DFT results

formula & space group & method & remark & V/N [A^3/atom] & expt. \\
\hline
RhAl3S6 & R-3 & HSE06 & - & 17 & - \\
intermetallic MnCo$_4$Al$_5$ & P4/mmm, No. 123 & PBEsol & - & 11 & - \\
intermetallic SrNiIn & Pnma, No. 62 & PBEsol & - & 22 & - \\
strontium copper silicide SrCuSi$_2$ & P2$_1$/m, No. 11 & PET-MAD-S 1.6 (machine-learned potential) & doubtful: this method may have relaxed the cell to another structure than the given one & 19 & - \\
A15 Cr$_3$Ir & - & SevenNet-l3i5 (machine-learned potential) & - & 13 & volume = 12.71 Å³/atom (diffraction) \\
intermetallic Cr$_5$Ir & P4/mmm, No. 123 & SevenNet-l3i5 (machine-learned potential) & - & 12 & - \\
intermetallic GdCd$_2$ & P6/mmm, No. 191 & r²SCAN & - & 25 & - \\
CaCdO$_4$SnZn & Pm & PBEsol & - & 16 & - \\
titanium copper silver fluoride TiCuAgF$_8$ & P3m1, No. 156 & mBEEF & - & 13 & - \\
LiRuO3 & Pnma & r²SCAN & - & 9 & - \\
Sr2Pb4I11Br & Pm & r2SCAN+rVV10 & - & 43 & - \\
zirconium titanium tantalum nitride Zr$_3$Ti$_2$TaN$_6$ & C2/m, No. 12 & PET-OMAD-S (machine-learned potential) & - & 11 & - \\
InAl$_3$AsP$_3$ & Pmm2, No. 25 & GFN1-xTB (tight binding) & - & 23 & - \\
magnesium oxide MgO$_3$ & Aea2, No. 41 & MACE-MPA-0+D3(BJ) (machine-learned potential) & - & 10 & - \\
intermetallic MnFe$_7$ & I4/mmm, No. 139 & MEAM (force field) & - & 12 & - \\
lanthanum yttrium bismuth antimonide La$_2$Y$_3$Bi$_4$Sb & Imm2, No. 44 & PBEsol & - & 32 & - \\
intermetallic La$_2$Rh$_2$In$_3$ & C2/m, No. 12 & r²SCAN & - & 23 & - \\
Ti$_2$NbNi$_3$Cu$_3$Al$_3$ & Imm2, No. 44 & HSE06 & - & 13 & - \\
SnGeO4 & Pmmm & PBEsol & - & 11 & - \\
MnNb5Ge2 & P-4m2 & PET-OMat-S (machine-learned potential) & - & 16 & - \\
scandium silver selenide ScAgSe$_2$ & P$\bar{4}$2$_1$m, No. 113 & r²SCAN & - & 22 & - \\
intermetallic ZrNb$_5$Ir$_2$ & P$\bar{4}$m2, No. 115 & r²SCAN & - & 17 & - \\
intermetallic Ti$_4$Co$_5$Ir$_3$ & Pm, No. 6 & MACE-MPA-0 (machine-learned potential) & doubtful: it relaxed to a cell whose proportions differ from the given one's by over 8% & 13 & - \\
BaCaP2 & P-6m2 & HSE12 & - & 29 & - \\
VCr3Fe5 & Imm2 & PBEsol & - & 11 & - \\
intermetallic Ru$_3$RhAl$_8$ & Immm, No. 71 & PBEsol & doubtful: it relaxed to a cell whose proportions differ from the given one's by over 8% & 14 & - \\
Sn$_8$Bi$_2$As$_3$P & Pm, No. 6 & r²SCAN & - & 27 & - \\
HfZr4In & P2/m & r²SCAN & - & 23 & - \\
SrCrMn2F8 & Cmmm & HSE06 & not the ground state & 15 & - \\
Zr$_3$SSe$_5$ & P31m, No. 157 & rev-vdW-DF2 & - & 25 & - \\
zirconium titanium arsenide ZrTiAs$_2$ & P$\bar{3}$m1, No. 164 & r²SCAN & - & 19 & - \\
intermetallic Mo$_5$WIr$_4$Ni$_2$ & Cm, No. 8 & r²SCAN & - & 14 & - \\